Computed values

Within GGA-PBEsol, Na2HgI4 [I-4] (+1% biaxial strain in the (001) plane) is found to have a volume of 41.6 Å³/atom.

trigonal Sn₂InAu [No. 164] was studied in PET-MAD-S 1.6 (machine-learned potential), where its volume equals 26.4 Å³/atom.

bcc Li was studied in GGA-PBEsol, where its volume equals 20.3 Å³/atom. Measurements on it find a volume of 21.63 Å³/atom (293 K, diffraction).

rhombohedral Al₃Ga₄Sb₇ [No. 160] was studied in r²SCAN, where its volume equals 29.1 Å³/atom.